Simulation summary

compound & space group & system & functional & remark & result & observed \\
\hline
InGaS2 & - & sheet, on the lattice of InGaSe2 & r²SCAN & doubtful & electron affinity χ 4.78 eV & - \\
rock-salt ZrP & - & at p = 2.5 GPa & PBEsol & - & atomic volume 17.6 A^3/atom & ZrP (Fm-3m) at ambient pressure: volume 18.30 Å³/atom (diffraction) \\
gamma-Si₃N₄ & - & - & r²SCAN & without LO-TO splitting & highest-frequency Γ mode without LO–TO splitting 981 cm^-1 & Si3N4 (P63/m): highest zone-centre phonon 1047 cm⁻¹ (Raman) \\
rock-salt PbSe & Fm-3m & - & r²SCAN & - & conduction-band effective mass 0.15 m₀ & electron mass 0.3 m_e (NaCl type, 300 K, density-of-states) \\
Ti2TaRu3 & P4/mmm & - & PBEsol & - & theoretical bandgap energy 0.00 eV & - \\
TiNbO4 & Cmmm & -3% biaxial strain in the (100) plane & optB88-vdW+U & - & atomic volume 10.8 A^3/atom & - \\
HgMg₅Se₅Te & P3m1 & - & PBEsol & - & conduction-band effective mass 0.13 m₀ & - \\
MoTaTe₄ & P-6m2 & - & rev-vdW-DF2 & - & ΔE_f -0.28 eV per atom & - \\
TaNb4 & Fmmm & on the lattice of TaMo4 & PBE & - & electronic density of states near the Fermi level (within about 0.2 eV) 1.345 states/eV per atom & - \\
cubic perovskite MoPbO₃ & Pm-3m & at p = 4 GPa & r2SCAN+rVV10 & - & atomic volume 12.5 A^3/atom & - \\
matlockite (PbFCl) & - & -2% isotropic strain within the (100) plane & PBEsol & - & total (electronic + ionic) dielectric constant 34.3 & - \\
CdPb₃S₄ & R-3m & +1% isotropic strain within the (0001) plane & SevenNet-0 (machine-learned potential) & - & atomic volume 25.6 A^3/atom & - \\
SnO2 & P3221 & - & HSE06 & - & theoretical bandgap energy 3.34 eV & SnO2 (P42/mnm): band gap 3.3 eV (powder, diffuse-reflectance absorption edge) \\
ordered W₀.₅Mo₀.₅S₂ & - & free-standing 2D crystal, uniaxially strained in-plane by +3%, normal to a shortest lattice vector & Stillinger-Weber (force field) & - & strain-induced change in total energy 8.366 meV/atom; uniaxial stress (tension positive) 3.125 N/m & - \\
Zn₃Mg₂S₄Se & R3m & - & PBE & doubtful: it includes the strain energy of another functional's geometry & ΔE_f -1.00 eV per atom & - \\
TiZrPb₂O₆ & I4mm & - & PET-MAD-S 1.6+D3(BJ) (machine-learned potential) & - & atomic volume 13.4 A^3/atom & - \\
GaInSbCl & P3m1 & at p = 3 GPa & rev-vdW-DF2 & - & volume change -20.82 % & - \\
B2 CoTi & - & - & r²SCAN & - & atomic volume 13.3 A^3/atom & - \\
AlScCu₂O₄ & C2/m & - & LDA & - & theoretical direct gap E_g,dir 2.075 eV & - \\
NbTaLi₂O₆ & C2 & -0.5% isotropic strain within the (100) plane & PBEsol & - & cell parameter a 5.048 Å; b 9.547 Å; unit cell dimension c 5.020 Å; D_calc 5.401 g/cm^3; mean distance to the closest neighbouring atom 1.980 Å; d_min(Ta–first shell) 1.959 Å & - \\
Rb₂FBr & P4/mbm & uniaxially strained by -1% along [100] & MACE-MPA-0 (machine-learned potential) & - & atomic volume 32.2 A^3/atom & - \\
WTa₂C₃ & P-3m1 & - & r²SCAN & - & theoretical bandgap energy 0.00 eV & - \\
Ga₆In₂TeSe₇ & P3m1 & - & PBE+D3(BJ) & - & hole eff. mass (directional harmonic avg.) 0.147 m₀ & - \\
ZrTi₂N₃ & P2/m & - & PBEsol & - & electronic density of states near the Fermi level (within about 0.4 eV) 0.400 states/eV per atom & - \\
cristobalite SiO₂ & P4₁2₁2 & - & BKS (force field) & - & energy relative to the P43212 phase 0.00 meV/atom & - \\
CdPb₃Te₄ & Imma & -2.4% (100) biaxial strain, out-of-plane dimension fixed & r²SCAN & - & mean distance to the closest neighbouring atom 3.033 Å; d_min(Pb–first shell) 3.087 Å; maximum distance from Pb to its first-shell neighbors 3.271 Å & - \\
Mn₂S₃ & R-3c & - & LDA (VWN) & - & magnetization M 0.00 μB/atom & - \\
Nb₅ZrCN₅ & P4mm & uniaxially strained by +1.6% along [001] & PBEsol & - & mean transverse normal strain -0.523 % & - \\
Ca2LaNbO6 & Pmm2 & - & MACE-MPA-0 (machine-learned potential) & - & lowest zone-center optical phonon frequency (negative if imaginary) -136.6 cm^-1 & - \\
ZrHfGeSiO₈ & P-1 & - & PET-MAD-S 1.6 (machine-learned potential) & - & lowest zone-center optical phonon frequency (negative if imaginary) 80.72 cm^-1 & - \\
SnBaO₂ & P4mm & -2.25% isotropic strain within the (001) plane & PBE+D3 & - & strain-induced change in total energy 4.172 meV/atom; mean in-plane stress σ_∥ (positive = tensile) -1.539 GPa & - \\
ordered Ba₀.₅Sr₀.₅F₂ & P4/mmm & - & LDA & doubtful & hole eff. mass (directional harmonic avg.) 2.646 m₀ & - \\